| Formula | Space group | Theory | Average volume per atom [Å³/atom] | measured |
|---|---|---|---|---|
| SrPo6Te2 | P4/nmm, no. 129 | r²SCAN | 37.0 | - |
| KSn2P3O12 | R-3c, no. 167 | r²SCAN | 13.9 | KSn2P3O12 (R-3): volume = 13.13 Å³/atom (296 K, diffraction) |
| Ru2MgSi2 | I4/mmm, no. 139 | r²SCAN | 15.7 | - |
| In2MgSrO5 | Cmcm, no. 63 | r²SCAN | 12.6 | - |
| Li2B2O5 | C2, no. 5 | r2SCAN+rVV10 | 7.7 | - |
| Pd2GeAs | P-6m2, no. 187 | r²SCAN | 17.1 | - |
| Nb16Ac2Ba5O40 | P2/m, no. 10 | r²SCAN | 13.7 | - |
| sodalite-type zinc monoxide | - | r²SCAN | 14.5 | ZnO (P63mc): volume = 11.90 Å³/atom (293 K, diffraction) |
| Ga2SrP2 | P63/mmc, no. 194 | r2SCAN+rVV10 | 22.1 | - |
| KCo4(PO4)3 | Pnnm | r2SCAN+U | 12.3 | - |
| SnPbSe2 | R-3m, no. 166 | r2SCAN+rVV10 | 27.9 | - |
| NbTiS2 | P-6m2, no. 187 | r²SCAN | 15.2 | - |